When ScRhH [P4/mmm] is calculated with phonons alone in r2SCAN, at 300 K, the electron mean free path λ at room temperature (r2SCAN) is 19.2 nm.
When Ca$_2$Hg$_2$Po [P$\bar{3}$m1, trigonal] is calculated with r2SCAN, the volume per atom is 29.7 Å³/atom.
When NaAs$_4$O$_6$Br [P6/mmm, hexagonal] is calculated with r2SCAN+rVV10, the volume per atom is 17.1 Å³/atom. As measured, NaAs4O6Br (Pnma) has a volume of 16.65 Å³/atom (diffraction).
When TlBa$_2$NbO$_6$ [I4/m, tetragonal] is calculated with r2SCAN, the volume per atom is 15.0 Å³/atom.
We ran r2SCAN on Na2TlBi [Fm-3m] and found that its high-frequency dielectric constant is 41.64.
When MgS2 [Pnma] is calculated with r2SCAN, the volume per atom is 19.8 Å³/atom.
We ran r2SCAN on Li$_5$Ca$_9$(BO$_3$)$_7$F$_2$ [P1, triclinic] and found that its volume per atom is 11.6 Å³/atom. Measurements on it find a volume of 11.63 Å³/atom (296 K, diffraction).
We ran r2SCAN on PKU-5 (Al4B6O15) and found that its ε$_s$ is 5.5.